Computed values

compound & symmetry & system & method & remark & result & measured \\
\hline
211 MAX phase vanadium aluminum carbide & - & - & DFT-r2SCAN & - & lattice constant a 2.886 Å; lattice constant c 13.12 Å; density 4.944 g/cm³; mean distance to the nearest neighbour 2.190 Å; mean distance from Al to its 12 nearest neighbours 2.803 Å & a = 2.91, c = 13.19 Å (MAX phase), density = 4.81 g/cm³ (polycrystal) \\
PdNiCo4Zr4 & #59 & superlattice with 2/2 periodicity & EAM (force field) & - & volume 15.9 Å³/atom & - \\
Al3CuCo2 & #65 & - & SOGGA & doubtful: it includes the strain energy of another functional's geometry & energy of formation -0.47 eV/atom & - \\
sodium titanium disulfide (NaTiS2) & #164 & - & DFT-r2SCAN & - & volume 18.1 Å³/atom & NaTiS2 (R-3m): volume = 17.87 Å³/atom (diffraction) \\
TaWAs2 & Pmc21 & 1 + 1 superlattice & DFT-HSE06 & - & energy of formation -0.35 eV/atom & - \\
Hf4Ni & I4/mmm & - & PET-OMat-S (machine-learned potential) & - & volume 19.7 Å³/atom & - \\
GaWNb & #107 & - & r2SCAN+rVV10 & - & density of states within about 0.4 eV of the Fermi level 0.400 states/eV per atom & - \\
SrBaOTe & #28 & superlattice with 2/2 periodicity & DFT-r2SCAN & - & volume 29.9 Å³/atom & - \\